crystal; symmetry; experiment; method; result
Fr3SiTe3; C2/m; -; r2SCAN+rVV10; "field gradient Vzz (Si) -1.94 ×10²¹ V/m²; field gradient's asymmetry (Si) 0.02"
Cs2VF6; Cmcm; -; r2SCAN+U; electron mass (along a) 30 m_e
Ca2CoNbO6; P2_1/m; -; HSE; theoretical least direct gap 3.10 eV
Sc6GaAl2; P4_2/mnm; -; r²SCAN; Curie Weiss temperature 30 K
LaGdO3; Pnma; -; r²SCAN; bulk modulus 138 GPa
BaCu2SnS4; C2; -; r²SCAN; "electrons per atom (filled shells, Sn 5p) 2.0; electrons per atom (filled shells, S 3p) 4.9; band centre from the valence band top (filled shells, S 3p) -3.30 eV"
ferroelectric LiTaO3; R3c; band gap 4.53 eV (powder, diffuse reflectance); HSE; theoretical band gap 5.43 eV
Sr3SeS2; P-3m1; -; r2SCAN+rVV10; "gap slope with pressure -41.7 meV/GPa; theoretical gap slope with log volume 2.16 eV; theoretical least direct gap slope with log volume 1.86 eV; hydrostatic bulk modulus 51.7 GPa"
SrPd3Au9; C2/m; -; r²SCAN; resistivity times mean free path along worst axis 19.7 ×10⁻¹⁶ Ω m²
Rb3Cu8S6; C2/m; -; r²SCAN; "shear modulus 18.9 GPa; Young's modulus 49.7 GPa; Poisson ratio 0.31; density 4.87 g/cm³; hydrostatic bulk modulus 43.4 GPa; universal anisotropy index 0.74"
SrIrSi2; Cmcm; -; r²SCAN; "mean Bader charge (Sr) 1.37 e; mean Bader charge (Ir) -1.97 e; mean Bader charge (Si) 0.30 e"
Ra2PtScO6; Fm-3m; -; r²SCAN; "mean Bader charge (Ra) 1.62 e; mean Bader charge (Pt) 1.76 e; mean Bader charge (Sc) 2.08 e; mean Bader charge (O) -1.18 e"
Sr4MgRe2O12; R-3m; -; r²SCAN; "quadrupole coupling size (Re) 194 MHz; highest NQR line (Re) 58.2 MHz"
SrNiPtGa2; P4/nmm; -; r²SCAN; "states at the Fermi level per eV per atom of its element (Sr 4d) 0.33; states at the Fermi level per eV per atom of its element (Ni 3d) 0.68; states at the Fermi level per eV per atom of its element (Pt 5d) 0.25; states at the Fermi level per eV per atom of its element (Ga 4s) 0.075; states at the Fermi level per eV per atom of its element (Ga 4p) 0.43"
Hf3Nb2Ge3; P6_3/mcm; -; r²SCAN; mean interband ε2 from 800 to 2500 nm 29
Tl2AgNp2Se6; P-1; -; r2SCAN+rVV10; "sizes of spin moments (with spin-orbit coupling, Np) 2.84 μB; net spin moment (with spin-orbit coupling) 0.00 μB per formula unit"
Ba2As; Cmc2_1; -; r2SCAN+rVV10; nearest neighbours (Ba–As) 3.29 Å
Dion–Jacobson RbLaNb2O7; P4/mmm; -; r²SCAN; theoretical band gap 2.08 eV
Hf5Ir3; P6_3/mcm; -; r²SCAN; "interband ε2 (0.5 eV) 56; interband ε2 (0.75 eV) 36; interband ε2 (1 eV) 36; interband ε2 (1.25 eV) 32; interband ε2 (1.5 eV) 24; interband ε2 (2 eV) 27"
olivine Yb2ZnS4; -; -; r²SCAN; "mean Bader basin volume (Yb) 14.6 Å³; mean Bader basin volume (Zn) 13.2 Å³; mean Bader basin volume (S) 30.0 Å³"
RbCu2HfCl8; P-1; -; r2SCAN+U+rVV10; mean spins with what they induce (Cu) 0.50 μB
chalcopyrite LiGaTe2; -; -; r2SCAN+rVV10 shifted to the HSE06 gap; "theoretical onset above band gap 0.25 eV; onset of direct absorption at 10 per μm 2.97 eV; direct absorption at 589 nm 0.00 per μm; efficiency of an ideal solar cell 0.5 μm thick by direct absorption 7.6 %"
Y4RhIr; C2/c; -; r²SCAN; volume 25.2 Å³ per atom
La2NiO3F2; Cccm; -; r2SCAN+U; density 6.59 g/cm³
Pd12PtIn3; P4/mmm; -; r²SCAN; formation energy -0.37 eV per atom
NbRh6Ir2; C2/m; -; r²SCAN; "interband ε2 (3 eV) 22; interband ε2 (5 eV) 6.3"
Pt2RhSb; Cmmm; -; r²SCAN; "unscreened plasma energy of free electrons 3.55 eV; least unscreened plasma energy over polarisations 2.92 eV; lowest plasmon 22.56 eV; sunlight absorbed by an opaque piece 42 %; daylight through a 10 nm film 11 %; width of hyperbolic range 0.00 eV"
C8H11FN6O7; Cc; -; r2SCAN+rVV10; distance to the next valence band 0.00 eV
Tl5CoCl8; I-4m2; -; r2SCAN+U+rVV10; "electron density of states mass 11 m_e; effective density of conduction states at 300 K 9.1e+20 per cm³; distance to the next conduction band of its spin 0.16 eV; hole mass 3.4 m_e; hole density of states mass 7.7 m_e; effective density of valence states at 300 K 5.3e+20 per cm³"
YCuZnGe2; I-4m2; -; r²SCAN; "reflectance (450 nm) 52 %; reflectance (550 nm) 50 %; reflectance (633 nm) 50 %; reflectance (650 nm) 50 %"
Cu6Au3Ga; P21/m; -; r²SCAN; "mean Bader basin volume (Cu) 11.6 Å³; mean Bader basin volume (Au) 17.9 Å³; mean Bader basin volume (Ga) 13.4 Å³"
CsCuUTe4; P2_1/m; -; r2SCAN+rVV10; theoretical band gap 0.00 eV